According to DFT-HSE06, Ruddlesden-Popper Sr2SnO4 (I4/mmm) has a calculated energy band gap of 4.57 eV. In the lab, Sr2SnO4 (Cmce) shows an optical gap of 4.6 eV (roughly, at an unstated temperature, by optical absorption). According to HSE06 with spin-orbit coupling, ThCuPO (P4/nmm) has a signed inversion gap at the HSE06 level (positive if normal, negative if inverted) of -0.09 eV, an energy gap Eg from HSE06 with spin-orbit interaction of 0.00 eV and a HSE06 topologically non-trivial gap of 0.00 eV. At the DFT-r2SCAN level, InLi2Mg2 (I4/m) shows a width of the energy window where the principal components of Re ε differ in sign of 0.00 eV, a metric chroma (C*) of 2, a CIE L* of 90, a CIELAB red–green component of -1, a b* value of 1 and a smallest eigenvalue of the plasma frequency tensor of 4.74 eV. At the DFT-r2SCAN level, CsNa2TaO4 (P3121) shows a ΔEf of -2.44 eV/atom. At the r2SCAN+rVV10 level, HgN5Si2Ti2 (P3m1) shows a mean atomic volume of 11.6 Å³ per atom. According to DFT-r2SCAN, IO2Ta (Cmcm) (remark: or more) has a heaviest principal electron mass of 50 m0. According to DFT-r2SCAN, B2C2Sr (I4/mcm) has a theoretical density of 3.73 g/cm³, a ΔE vs. competing phases of -38 meV/atom and a cohesive energy of 6.26 eV/atom. According to DFT-r2SCAN, AlSiY (P-6m2) has a theoretical density of 3.97 g/cm³, a ΔE vs. competing phases of 8 meV/atom, a cohesive energy of 4.79 eV/atom and a total density of states (TDOS) at EF of 0.12 per eV per atom. According to DFT-r2SCAN, BaGa3Mg (I-4m2) has a spin polarization of the current (negative for minority spin) of 0.0 %, a lowest Drude plasma frequency in any crystal direction of 3.23 eV, a highest Drude plasma frequency along any direction of 4.41 eV, a bulk resistivity times mean free path, ρ0λ of 20.4 10⁻¹⁶ Ω m², a resistivity–mean free path product along the most favorable axis of 18.3 10⁻¹⁶ Ω m² and a product of bulk resistivity and mean free path along the least favourable axis of 26.3 10⁻¹⁶ Ω m². According to DFT-r2SCAN, CaPbO3 (C2/m) has a theoretical density of 6.25 g/cm³ and a cohesive energy of 4.41 eV/atom. At the r2SCAN+rVV10 level, CI2Sc2 (P-3m1) shows a theoretical density of 5.11 g/cm³, a ΔE vs. competing phases of 24 meV/atom and a cohesive energy of 4.91 eV/atom. At the DFT-HSE06 level, NaRbSe2 (P63/mmc) shows a calculated energy band gap of 1.50 eV. At the PET-MAD, quasi-harmonic to first order, on a structure that the potential relaxed and DFT didn't level, Ni2Pa (Fd-3m) shows a coefficient of linear thermal expansion parallel to c at room temperature (machine learning force field) of 16.5 ppm/K. At the DFT-HSE06 level, As2SrZn2 (P-3m1) shows a ΔEf of -0.79 eV/atom. At the DFT-r2SCAN level, lithium orthovanadate (P63mc) shows a maximum thickness-extensional electromechanical coupling k_t² of 6.8 %, a maximum longitudinal piezoelectric coefficient d33 of 10.1 pC/N, a highest longitudinal piezoelectric stress constant of 0.70 C/m², a largest thin-film transverse piezoelectric coefficient e31,f of 0.62 C/m², a piezoelectric voltage coefficient g33 along the direction of its maximum of 137.1 mV m/N and a maximum piezoelectric energy-harvesting FOM (e31,f)²/(ε_0ε_r) of 5.6 GPa. According to DFT-r2SCAN, Cd3Y (Cmcm) has a ΔEf of -0.33 eV/atom.